When a substitutional sulfur impurity at the nitrogen site (5-fold site) in Mg3N3V (space group Cmcm, orthorhombic) (sublattice concentration 1/12) is calculated with DFT (PBEsol), the theoretical energy gap between occupied and unoccupied states is 0.000 eV.
We ran vdW-DF on C2MoSi (space group P3m1, trigonal) (remark: doubtful: it includes the strain energy of another functional's geometry) and found that its formation energy per atom is 0.2 eV/atom.
We ran r2SCAN meta-GGA on BiO2Y2 (100) (space group I4/mmm, tetragonal) (5.8 Å thick film) and found that its work function is 3.1 eV.
When Ni3Sn (100) (space group Pmmn, orthorhombic) (8.6 Å thick film) is calculated with DFT (PBE), the average nearest-neighbor distance is 2.557 Å, the vertical distance between the film's topmost and bottommost nuclei is 6.748 Å and the shortest interatomic contact is 2.524 Å.
We ran DFT (PBE) on face-centered cubic Au and found that its lattice parameter along the a axis is 4.153 Å, its density ρ is 18.26 g/cm³, its average nearest-neighbor distance is 2.937 Å and its average distance between Au and its 12 nearest neighbours is 2.937 Å. Experiment gives it a = 4.078 Å (fcc, 298 K) and a density of 19.32 g/cm³ (cast).
When a 2D slab of Sb2Te3 (space group R-3m, rhombohedral) (3L) is calculated with PBE+D3(BJ), the ionization potential is 4.5 eV.
We ran DFT-LDA on KMo3S3 (space group P63/m, hexagonal) and found that its lattice parameter along the a axis is 8.510 Å, its cell length c is 4.363 Å, its density ρ is 5.136 g/cm³, its average nearest-neighbor distance is 2.560 Å and its shortest interatomic contact is 2.442 Å. When KMo3S3 (P63/m) is measured, a = 8.76, c = 4.42 Å.
We ran DFT (PBEsol) on L12 MnPt3 (111) (space group Pm-3m, cubic) (8.9 Å thick film) and found that its magnetic moment per atom is 1.1 μB per atom.
When ThAl3 (space group P63/mmc) is calculated with MACE-MPA-0 (machine-learned potential), the compression modulus is 98 GPa.
We ran RPBE on BGeLiO4 (100) (space group I-4, tetragonal) (9.1 Å thick film) (remark: doubtful: it includes the strain energy of another functional's geometry) and found that its surface energy is 1.4 J/m2.
We ran revPBE+D3(BJ) on Al5As4Sb (11-20) (space group R3m, rhombohedral) (6.1 Å thick film) and found that its ionization potential is 5.1 eV.
When a substitutional nitrogen impurity at the oxygen site in Cu2O2Sr (space group I41/amd, tetragonal) (N doping level: 25%) is calculated with RPBE, the cell spin magnetic moment is 0.982 μB and the maximum atom-resolved spin moment is 0.331 μB.
When CMoNNb (space group P3m1, trigonal) is calculated with PET-MAD-S 1.6 (machine-learned potential), the compression modulus is 269 GPa.
We ran WC on C2NbTi (110) (space group P4/mmm, tetragonal) (4.4 Å thick film) and found that its theoretical VBM–CBM gap is 0.0 eV.
We ran DFT-LDA on a neutral Si-on-Te antisite in CrSiTe3 (space group R-3) (30-atom cell) (remark: doubtful: the moment doesn't fit the electron count, so bands are partly filled on this k-mesh) and found that its cell spin magnetic moment is 17.76 μB and its maximum atom-resolved spin moment is 3.170 μB.
We ran DFT (PBEsol) on a neutral germanium vacancy (next to 2 Ge and 2 Si) in Ge3Si (space group Imm2, orthorhombic) (32 atoms per supercell) and found that its average nearest-neighbor outward relaxation at the defect site is -0.267 Å and its maximum atomic displacement in the host lattice is 0.503 Å.